formula & space group & case & functional & remark & volume [Å^3/atom] & experiment \\
\hline
C$_4$H$_{20}$B$_4$Cl$_2$N$_2$O$_6$ & P$\bar{1}$ & at 2 GPa & r2SCAN+D4 & - & 8 & - \\
Mo$_2$CrRuN$_4$ & P3m1 & P3m1 order with 4% unlike pairs & PBEsol & - & 9 & - \\
La$_5$InSe$_4$ & I4/m & +2% uniaxial strain along [110] & PET-OMat-S (machine-learned potential) & - & 30 & - \\
In3Al4As6Sb & Imm2 & - & PET-MAD-S 1.6 (machine-learned potential) & - & 26 & - \\
nickel monosilicide & Pmmn & - & optB86b-vdW & - & 12 & NiSi (Pnma): volume 12.10 Å³/atom (diffraction) \\
InAl$_5$As$_4$P$_2$ & P3m1 & - & r2SCAN & - & 23 & - \\
RuNiCu9Al & P3m1 & - & PET-OMat-S (machine-learned potential) & - & 12 & - \\
Tl$_3$SeO$_4$F & I4/mcm & - & r2SCAN & - & 19 & - \\
CrCo$_2$PtN & P4/mmm & - & LDA & doubtful & 10 & - \\
Ti$_4$FeAu$_3$ & P4/mmm & +1.5% biaxial strain in the (110) plane & EAM (force field) & - & 17 & - \\
cesium hexafluoroosmate(V) & R$\bar{3}$m & +1% uniaxial strain along [1-100] & SevenNet-l3i5 (machine-learned potential) & - & 19 & - \\
CoCu & Pm-3m & - & PBEsol & - & 11 & - \\
La$_2$Zr$_2$Se$_7$ & Fd$\bar{3}$m & - & HSE06 & - & 28 & - \\
SiSn & I-4 & - & GFN1-xTB (tight binding) & - & 27 & - \\
titanium disulfide & P4$_2$/nmc & - & HSE06+D3(BJ) & - & 23 & TiS2 (C2/m): volume 39.12 Å³/atom (diffraction) \\
Sc$_8$Pt$_4$Cu$_2$ZnCd & P2/m & -1.6% biaxial strain in the (001) plane & r2SCAN & - & 18 & - \\